DFT results

Compound & Space group & Case & measured & Method & Remark & Result \\
\hline
SrPdP & P63/mmc & (11-20) surface, 10.2 Å film & - & r²SCAN & - & electronic density of states near the Fermi level (within about 0.2 eV) 0.682 states/eV per atom \\
tetragonal PtAgCu6 & P4/mmm & neutral Pt_Ag defect, vs. pure elements, 32 atoms/cell & - & HSE & doubtful: it includes the strain energy of another functional's geometry & defect formation energy -1.12 eV \\
cubic Hf3Zn3N & Fd-3m & Se_N defect, substitution level 1/4 & - & N12 & - & electronic density of states near the Fermi level (within about 0.4 eV) 0.586 states/eV per atom \\
monoclinic LiCrGe2O6 & C2/c & - & - & r2SCAN+rVV10 & - & magnetization M 0.30 μB per atom \\
Mo3WReS9Te & Cm & - & - & HSE06+D3(BJ) & - & magnetization M 0.06 μB per atom \\
CaBi2O4 & C2/m & (001) surface, 12.2 Å film & - & HSE & - & electron affinity χ 3.03 eV \\
hexagonal Hf2CSb & P6_3/mmc & - & - & HSE & doubtful: it includes the strain energy of another functional's geometry & formation energy per atom -0.85 eV/atom \\
L12 Fe3Ge & - & - & Fe3Ge (P63/mmc): volume = 12.21 Å³/atom (diffraction) & r2SCAN-L & - & volume per atom 12.1 Å^3/atom \\
Hf3Se & Cmcm & (110) surface, 10.1 Å film & - & r2SCAN+SOC & - & electronic density of states near the Fermi level (within about 0.2 eV) 0.858 states/eV per atom \\
(100)-oriented orthorhombic CuInTe2 surface & Pmn2_1 & film thickness 4.4 Å & - & r²SCAN & - & mean distance to the closest neighbouring atom 2.568 angstrom; extent of the slab's atomic coordinates along the surface normal 2.759 angstrom; shortest interatomic distance d_min 2.510 angstrom \\
monoclinic Ca2HgBr6 & C2/m & neutral V_Br defect (next to 2 Ca and 1 Hg), vs. pure elements, 27 atoms/cell & - & DFT-LDA & doubtful: it includes the strain energy of another functional's geometry & defect formation energy 2.98 eV \\
hexagonal NbAuAl & P-6m2 & Ga_Al defect, substitution level 1/12 & - & HSE & doubtful: it includes the strain energy of another functional's geometry & substitutional energy 0.17 eV \\